Computed values

According to PBE (frozen lattice), thallium ejected from its lattice site in GaSb under an applied strain of −0.5% has a threshold displacement energy of 7.37 eV, a minimum electron energy for atomic displacement of 470 keV, a Frenkel-pair formation energy E$_{FP}$ of 5.18 eV and a barrier for return to the original site of 2.19 eV. According to GGA-PBE, AlOs [P4/nmm] has a crystal density of 12.74 g/cc, an E$_{coh}$ of 6.08 eV atom⁻¹ and a DOS(E$_{F}$) of 0.78 per eV per atom. Experimentally, AlOs (Pm-3m) has a density of 13.288 g/cm³ (X-ray). At the r²SCAN, averaged at 300 K level, In$_{2}$CaO$_{2}$Cl$_{4}$ [C2/m] shows an average hole effective mass of 9.96 m_e. At the r²SCAN+rVV10 level, an AuAg$_{2}$TlTe$_{2}$(10$\bar{1}$) slab [C2/m] shows a surface formation energy of 0.5 J m-2. According to r²SCAN, with faces that a learned potential relaxed and DFT didn't, RhErBa$_{3}$O$_{6}$ [R$\bar{3}$c] has a formation energy of a 5 nm nanoparticle from MLIP-relaxed slabs (no DFT relaxation) of -2.634 eV atom⁻¹. At the r²SCAN level, Hg$_{2}$Mg [Pnma] shows a mean atomic volume of 22 Å^3/atom. Measurements on Hg2Mg (I4/mmm) find a volume of 21.60 Å³/atom (diffraction). At the GGA-PBE level, a PtBa$_{2}$(10$\bar{1}$1) slab [P6$_{3}$/mmc] (remark: perhaps lowered by a distortion) shows a surface formation energy of 0.1 J m-2. According to r²SCAN, NbBa$_{2}$RbO$_{5}$ [I4/mcm] has a magnetization M of 0.0 μB/atom. According to DD-RSH-CAM, HgCa$_{2}$Br$_{6}$ [R$\bar{3}$] (against: CdTe) has a bandgap calculated with the DD-RSH-CAM functional of 4.88 eV. According to r²SCAN+rVV10, a defect chalcopyrite Ga$_{2}$HgS$_{4}$(211) slab [I$\bar{4}$] has a surface formation energy of 0.7 J m-2. According to optB88-vdW, SiTe [R3m] has a crystal density of 4.91 g/cc. At the PBE (five facets) level, the ZrN (B$_{1}$) structure at a richness in nitrogen of 0.5 shows a proportion of {100} facets of 98.2 %, an avg. workfunction of 2.40 eV and an averaged surface stress of 3.48 N/m. According to r²SCAN, ZnTe containing 10^18.8 P atoms/cm³, grown at 1000 °C and anion richness 0.3 (0 = anion-poor, 1 = anion-rich) (remark: in holes, at the solubility limit) has a log₁₀ of the upper limit on doping in cm⁻³ of 20.36. At the HSE06+D3 level, NaN$_{3}$ [P4/mbm] shows a magnetization M of 0.0 μB/atom. At the HSE level, chalcopyrite ZnSiP$_{2}$ shows a calculated E$_{g}$ (direct) of 1.97 eV. When ZnSiP2 (I-42d) is measured, the smallest direct gap is 3.03 eV (80 K, thermoreflection). According to GGA-PBE, a VZrGe(111) slab [P4/nmm] has a workfunction of 4.2 eV.